Computed values

PET-MAD-S 1.6 (machine-learned potential) predicts that a (100)-oriented surface of ZrTi3Ge2 [I4mm] (3.7 Å thin film) has a surface energy per unit area of 2.10 J/m².
MS-PBEl predicts that a (11-20)-oriented surface of KIrS2 [P-3m1] (3.7 Å thin film) has a calculated minimum direct energy gap of 0.472 eV.
OFR2 predicts that neutral Cu(i) in In5N2PAs2 [Cm] (supercell size: 30 atoms, reference: pure elements) (remark: doubtful: it includes the strain energy of another functional's geometry) has a ΔE_f of 0.63 eV.
BEEF-vdW gives Ru2Cu7Al3 [P3m1] an elastic stiffness coefficient c33 of 261.7 GPa, an elastic stiffness coefficient c44 of 27.30 GPa and a ν_H of 0.375.
DFT-r2SCAN gives CaCu4Zn2 [I4/mmm] an a-axis length of 6.414 Å, a c-axis length of 4.987 Å, a density of 6.880 g cm⁻³, a mean nearest-neighbor separation of 2.507 Å and an average distance between Cu and its 11 nearest neighbours of 2.706 Å.
DFT-r2SCAN predicts that a (10-10)-oriented surface of Zr3Ru2NiGa3 [P-62m] (12.3 Å thin film) has a mean nearest-neighbor separation of 2.592 Å, a distance between the top and bottom atomic planes of the slab of 10.66 Å and a smallest interatomic separation of 2.469 Å.
r2SCAN+rVV10 gives a (010)-oriented surface of marcasite-type osmium ditelluride (6.4 Å thin film) (remark: doubtful: it includes the strain energy of another functional's geometry) a surface energy per unit area of 1.31 J/m².
OFR2 gives neutral H(i) in WN (tungsten mononitride) [Pm-3m] (supercell size: 48 atoms) a DOS within ~0.4 eV of E_F of 0.282 states/eV per atom.
DFT-HSE06 predicts that a (100)-oriented surface of CdGaNO [Pca21] (11.6 Å thin film) has a surface energy per unit area of 1.19 J/m².
r2SCAN+SOC gives the (110) surface of SnGe3 [Pmm2] (3.5 Å film, hydrogen-capped) an ionization potential of 5.93 eV.
MS-PBEl predicts that a (11-20)-oriented surface of NbPtGe [P-6m2] (12.9 Å thin film) has a calculated bandgap of 0.00 eV. Experiment gives bulk NbPtGe (Pnma) a band gap of 0 eV (metallic, no gap).
rMS-RPBEl predicts that W(Co) in PdCoO2 delafossite (25% W doping) has a DOS within ~0.4 eV of E_F of 0.549 states/eV per atom.
DFT-r2SCAN gives WAl3 [Fmmm] a V/N of 14.9 Å³/atom.
HISS gives a (110)-oriented surface of Fe4ZnGa [C2/m] (14.0 Å thin film) (remark: doubtful: it includes the strain energy of another functional's geometry) a surface energy per unit area of 1.49 J/m².
r2SCAN+D3(BJ) gives a sheet of VCl3 [P-31m] (2 layers) a net magnetization of 0.50 μB/atom.
DFT-PBEsol gives vanadium substituting for W (site 2 of 2) in Ta2W3C5 [Cm] (site fraction 1/9) a DOS within ~0.4 eV of E_F of 0.548 states/eV per atom.
vdW-DF2 predicts that a (11-20)-oriented surface of SrAl2H2 [P-3m1] (6.8 Å thin film) has a DOS within ~0.2 eV of E_F of 0.502 states/eV per atom.
DFT (LDA) gives a (001)-oriented surface of PbO2 (lead dioxide) [C2/m] (8.4 Å thin film) a calculated minimum direct energy gap of 0.441 eV.
HSE12 gives neutral V(Sr) in SrRhGeSi2 [I4mm] (supercell size: 25 atoms) a DOS within ~0.4 eV of E_F of 0.336 states/eV per atom.
mBEEF gives AgHg2InSeS3 [Cm] a calculated bandgap of 0.28 eV.
DFT-PBEsol predicts that Au(Pt) (next to 6 Te) in mitrofanovite Pt3Te4 (site fraction 1/12) has a substitution energy of 1.17 eV.
SCAN+rVV10 predicts that a (101)-oriented surface of AuAg2S2 [I4/mmm] (3.6 Å thin film) has a work function φ of 5.96 eV.
MACE-MPA-0 (machine-learned potential) predicts that a (110)-oriented surface of VFeGa [I4mm] (6.0 Å thin film) has a surface energy per unit area of 1.81 J/m².
TASK predicts that a (11-20)-oriented surface of KIrSe2 [R-3m] (7.7 Å thin film) has an ionization potential of 3.38 eV.
rev-vdW-DF2 predicts that filled skutterudite LaRu4As12 [Im-3] has a DOS within ~0.4 eV of E_F of 0.435 states/eV per atom.
MACE-MPA-0 (machine-learned potential) predicts that CoRu3Ni4Si4 [Pm] has a formation energy per atom of -0.52 eV atom⁻¹.
DFT (LDA) predicts that neutral N(i) in Pd5CuSn2 [Pbam] (supercell size: 32 atoms, reference: pure elements) (remark: doubtful: it includes the strain energy of another functional's geometry) has a ΔE_f of 2.00 eV.
HISS+SOC gives Sb(Bi) in Lu3BiO3 [C2/m] (site fraction 1/4) a calculated maximum bandgap in the neighbourhood of the Fermi energy of 0.728 eV and a calculated electronic gap between occupied and empty levels of 0.728 eV.
DFT-HSE06 gives Se(S) (site 1 of 2) in AuAgS4 [P2/c] (site fraction 1/16) a calculated maximum bandgap in the neighbourhood of the Fermi energy of 1.030 eV and a calculated electronic gap between occupied and empty levels of 1.030 eV.
DFT-HSE06 gives a (001)-oriented surface of RaTe (radium telluride) [Fm-3m] (10.7 Å thin film) a surface energy per unit area of 0.24 J/m².
DFT-HSE06 predicts that CuAg3Hg2Sn2S4Se4 [P1] has a calculated bandgap of 0.42 eV.
DFT-HSE06 predicts that a (010)-oriented surface of CaRh2B2 [Fddd] (6.9 Å thin film) has a calculated bandgap of 0.00 eV.